Simulation summary

LDA predicts that YScAlN3 (#156) (ε_[0001] = +2%, uniaxial) has a volume of 11.1 Å³/atom.
r2SCAN gives Be2Zn2S3Te (#38) (at 4 GPa) a volume of 18.1 Å³/atom.
PBEsol gives HgSnAsSb (#160) a volume of 31.1 Å³/atom.
MACE-MPA-0 (machine-learned potential) predicts that Ga3AlN3P (#160) has a volume of 13.5 Å³/atom.
PET-MAD-S 1.6 (machine-learned potential) gives In5NP4 (#44) a volume of 23.3 Å³/atom.
r2SCAN gives BeZn3Se4 (#6) a volume of 21.3 Å³/atom.
MACE-MPA-0+D3(BJ) (machine-learned potential) gives ScSeF (#12) a volume of 17.9 Å³/atom.
r2SCAN gives vacancy-ordered double perovskite Rb2SeBr6 (#225) a volume of 33.4 Å³/atom.
SevenNet-0 (machine-learned potential) predicts that BaSrO4 (Cmmm) has a volume of 16.0 Å³/atom.
r2SCAN predicts that Ga2AlNP2 (I-4m2) has a volume of 17.0 Å³/atom.
Experimentally, unstrained ScSe (Fm-3m) has a volume of 20.09 Å³/atom (diffraction). MACE-MPA-0 (machine-learned potential) gives rock-salt ScSe (Fm-3m) (+1% biaxial strain in the (001) plane) a volume of 20.7 Å³/atom.
rev-vdW-DF2 predicts that Tl2GeClBr3 (#71) has a volume of 33.6 Å³/atom.